Calculated properties

B2 O6 Pb1 Sr1 (space group R-3, no. 148); r2SCAN+rVV10; volume: 12.5 Å³/atom
In1 O4 Rb2 Sc1 (space group C2/m, no. 12); r²SCAN; volume: 15.1 Å³/atom
Ba3Sc2O5Se (space group P4/mmm); r²SCAN; volume: 18.2 Å³/atom
HfVMoGa4 (space group I-4m2); r²SCAN; volume: 15.5 Å³/atom
B2 Be1 Pt2 (space group I4/mmm, no. 139); GGA-PBE; volume: 10.9 Å³/atom
AsF5 (space group P63/mmc); optB86b-vdW; volume: 14.9 Å³/atom; vs measured: volume = 15.42 Å³/atom (diffraction)
La2 Os1 Zn1 (space group Fm-3m, no. 225); r2SCAN+rVV10; volume: 23.7 Å³/atom
Au4 Lu1 (space group I4/m, no. 87); r2SCAN+rVV10; volume: 18.2 Å³/atom
Co1 Ge2 Sm1 (space group Cmcm, no. 63); r²SCAN; volume: 18.0 Å³/atom
PbSbO2Cl (space group Cmcm); HSE06+D3; volume: 18.1 Å³/atom; vs measured: volume = 18.69 Å³/atom (diffraction)
Ca4 Ge1 N4 (space group P-43n, no. 218); r²SCAN; volume: 14.6 Å³/atom
alpha-TiAu; r2SCAN+rVV10; volume: 16.6 Å³/atom; vs measured: TiAu (Pm-3m): volume = 17.23 Å³/atom (diffraction)
D023-ZrGa3 (space group I4/mmm, no. 139); r²SCAN; volume: 17.0 Å³/atom
Cs2 Pt3 S4 (space group Fmmm, no. 69); r2SCAN+rVV10; volume: 26.2 Å³/atom; vs measured: volume = 26.22 Å³/atom (diffraction)
Rb2AgSbCl6 (space group P21/c); r2SCAN+rVV10; volume: 28.6 Å³/atom
As1 Se2 Tl1 (space group P1, no. 1); r²SCAN; volume: 30.2 Å³/atom; vs measured: As1 Se2 Tl1 (P21/c): volume = 27.29 Å³/atom (293 K, diffraction)